Calculated properties

At the DFT-r2SCAN level, the point defect P_Se (site 3 of 3) in a sheet of Sb4Se3Te3 (1 out of 6) (remark: doubtful) shows a work function φ of 5.1 eV.
According to HSE06@PBE, Sb2S3 (space group C2/m) has a theoretical energy gap of 1.4 eV. Experiment gives Sb2S3 (orthorhombic, Pnma) a band gap of 1.7 eV (300 K).
At the PET-OMAD-S+D3(BJ) (machine-learned potential) level, a (100)-oriented surface of orthorhombic Ga5P2As3 (space group Imm2) (3.9 Å thick) shows a specific surface energy of 0.9 J/m2.
At the DFT-PBEsol level, an atomically thin sheet of rhombohedral SnTe (space group R-3m) (1L) shows an ionization potential (IP) of 4.6 eV.
At the DFT-PBEsol level, orthorhombic GeSi2N4 (space group Imma) shows a unit-cell parameter a of 5.597 Å, a lattice constant b of 5.617 Å and a c lattice constant of 7.932 Å.
At the HSE06@PBE level, trigonal InBPSb (space group P3m1) shows a theoretical energy gap of 0.8 eV.
At the DFT-r2SCAN level, a (11-20)-oriented surface of rhombohedral NaYS2 (space group R-3m) (5.9 Å thick) shows a specific surface energy of 1.0 J/m2.
According to DFT-PBE, the point defect Hf_Ir in tetragonal IrO2 (space group P4_2/mnm) (1 out of 8) (remark: doubtful: it includes the strain energy of another functional's geometry) has a substitution energy E_sub of -7.1 eV.
At the DFT-PBE level, the point defect V_Si[0] in tetragonal HfSiSe (space group P4/nmm) (relative to the pure elements, supercell of 24 atoms) shows a ΔEf of 2.3 eV.
According to DFT-PBE, cubic Cs3Sb has a unit-cell parameter a of 9.351 Å, a crystallographic density Dx of 4.229 g/cm^3, an avg. NN distance rNN of 4.049 Å and an avg. distance from Sb to its 8 NNs of 4.049 Å. Experimentally, Cs3Sb (Fm-3m) has a = 9.12 Å (Cu3Al type, completely ordered cell) and a density of 4.4 g/cm³ (cubic).
According to DFT-PBE, orthorhombic GaAl5As6 (space group Pmm2) has a formation energy from the elements of -0.5 eV per atom.
At the SevenNet-0 (machine-learned potential) level, a (110)-oriented surface of tetragonal CrSi2 (space group I4/mmm) (10.9 Å thick) shows a specific surface energy of 1.6 J/m2.
According to AM05, cubic Cu8O2SeS (space group F-43m) has a hole conductivity effective mass (directional harmonic mean) of 0.436 m₀ and a maximum zone-centre phonon frequency ω_max of the modelled cell of 650.5 cm-1.
According to DFT-PBE, tohdite (HAl5O8) has a theoretical largest spacing between adjacent energy levels near the Fermi level of 4.768 eV and a theoretical energy separation between the highest filled and lowest empty states of 4.768 eV.
According to DFT (LDA), orthorhombic Cs2Au2Br3Cl3 (space group Fmm2) (remark: doubtful: it includes the strain energy of another functional's geometry) has a formation energy from the elements of -1.1 eV per atom.
At the DFT-PBEsol level, the point defect V_O[0] (site 6 of 6) in monoclinic Ga3AlO6 (space group Cm) (30-atom simulation cell) shows a theoretical largest spacing between adjacent energy levels near the Fermi level of 2.159 eV and a theoretical energy separation between the highest filled and lowest empty states of 2.159 eV. Experimentally, Al0.5Ga1.5O3 (alloy, monoclinic beta, C2/m) has a band gap of 5.15 eV (film, XPS energy loss onset).
According to DFT (LDA), the point defect Ga_In[0] (site 3 of 3) in monoclinic In3Ga2As5 (space group Cm) (relative to the pure elements, supercell of 30 atoms) (remark: doubtful: it includes the strain energy of another functional's geometry) has a ΔEf of 0.1 eV.
According to MS2, CoNi2RuSi8 (space group P4/mmm) (remark: doubtful: it includes the strain energy of another functional's geometry) has a mixing enthalpy with respect to Pm-3m Ni3RuSi8 and Pm-3m Co3RuSi8 of -13.23 meV atom⁻¹.
At the MACE-MPA-0 (machine-learned potential) level, rhombohedral ZnHfO3 (space group R3c) (remark: doubtful) shows a formation energy from the elements of -2.8 eV per atom.
According to PET-MAD-S 1.6 (machine-learned potential), the (10-10) surface of VTaC2 (space group R-3m) (5.2 Å film) has a specific surface energy of 3.6 J/m2.
At the DFT (LDA) level, the point defect V_In[0] in orthorhombic Cu2InGaO4 (space group Pmma) (32-atom simulation cell) shows a net spin magnetic moment per cell of 3 μB and a largest atomic spin magnetic moment of 0.325 μB.
According to DFT-PBEsol, a neutral Si-on-Ge antisite (site 7 of 9) in Ge9Si5 (space group Cm) (42-atom cell) has a mean radial shift ⟨Δr⟩ of the defect's first neighbours (negative if inward) of -0.035 Å and a maximum atomic displacement in the host lattice of 0.036 Å.
At the DFT-r2SCAN level, a (110)-oriented surface of tetragonal Pb2SSe (space group P4/mmm) (9.0 Å thick) shows an electron affinity χ of 3.5 eV.
At the LDA (VWN) level, the point defect Br_S (site 2 of 4) in hexagonal Mo3VS8 (space group P-6m2) (x_Br = 12.5%) shows a net spin magnetic moment per cell of 0.000 μB and a largest atomic spin magnetic moment of 0.000 μB.
According to DFT-PBE, the point defect Ga_i[0] in trigonal Ga3SbAs2 (space group P3m1) (relative to the pure elements, supercell of 24 atoms) (remark: doubtful) has a ΔEf of 1.7 eV.
At the LDA (VWN) level, orthorhombic Fe3PtNi8 (space group Pmmm) shows an average DOS within approximately ±0.4 eV of the Fermi level of 0.956 states/eV per atom, a DOS spin polarization near EF of -52.95 % and a largest atomic spin magnetic moment of 2.811 μB.
According to DFT-PBEsol, hexagonal TaC (space group P6_3mc) has a unit-cell parameter a of 3.399 Å and a c lattice constant of 10.99 Å.
According to DFT-PBEsol, the (110) surface of zinc-blende BP (space group F-43m) (9.6 Å film) has an electron affinity χ of 5.2 eV.
According to DFT-r2SCAN, a neutral B vacancy (site 2 of 2) in YSc3B8 (space group P6/mmm) (24-atom cell) has a mean radial shift ⟨Δr⟩ of the defect's first neighbours (negative if inward) of 0.245 Å and a maximum atomic displacement in the host lattice of 0.294 Å.
At the DFT-PBE level, the point defect V_Si[0] (next to 1 Co and 5 Pt) in monoclinic CoPt3Si4 (space group Pm) (32-atom simulation cell) shows an average DOS within approximately ±0.4 eV of the Fermi level of 0.295 states/eV per atom.
According to DFT (LDA), Fe2CoCu (space group Pmmm) has a unit-cell parameter a of 2.441 Å, a lattice constant b of 3.526 Å, a c lattice constant of 4.867 Å, a crystallographic density Dx of 9.281 g/cm^3, an avg. NN distance rNN of 2.392 Å and a shortest interatomic contact of 2.350 Å.
According to DFT-PBE, a (100)-oriented surface of orthorhombic HfTiN (space group Cmmm) (7.0 Å thick) has an average DOS within approximately ±0.2 eV of the Fermi level of 0.755 states/eV per atom.